HfTiSi (P4/nmm)
functional: MACE-MPA-0 (machine-learned potential)
volume: 18 Å3/atom

NaBiS₂ (sodium bismuth disulfide) (P4/mmm)
functional: r2SCAN+rVV10
volume: 22 Å3/atom

Ga₂AlP₃ (Cm), at 4 GPa
functional: WC
volume: 20 Å3/atom

Ti₇Mo₆ (R-3m), +0.75% biaxial strain in the (0001) plane
functional: MACE-MPA-0 (machine-learned potential)
volume: 17 Å3/atom

NbIrNiAl (P4₂/mmc)
functional: PET-OMat-S (machine-learned potential)
volume: 15 Å3/atom

CClN (I4mm), at 6 GPa
functional: HSE06+D3
volume: 17 Å3/atom
measured: CClN (Pmmn) at ambient pressure: volume = 21.63 Å³/atom (diffraction)

Mg₄CdSnS₆ (P2/m)
functional: PET-OMat-S (machine-learned potential)
volume: 20 Å3/atom

BeSc2SiN4 (I-42m)
functional: PET-OMat-S (machine-learned potential)
volume: 12 Å3/atom

CeCu2Pb2 (I4/mmm)
functional: DFT (PBEsol)
volume: 22 Å3/atom

InNbP₂O₈ (C2/m), at 6 GPa
functional: r2SCAN+rVV10
volume: 12 Å3/atom

La₈Cu₂Ag (C2/m), -2.4% biaxial strain in the (010) plane
functional: r2SCAN meta-GGA
volume: 30 Å3/atom

InMn₂Rh₃ (P4/mmm), -1.6% uniaxial strain along [001]
functional: LAK
volume: 16 Å3/atom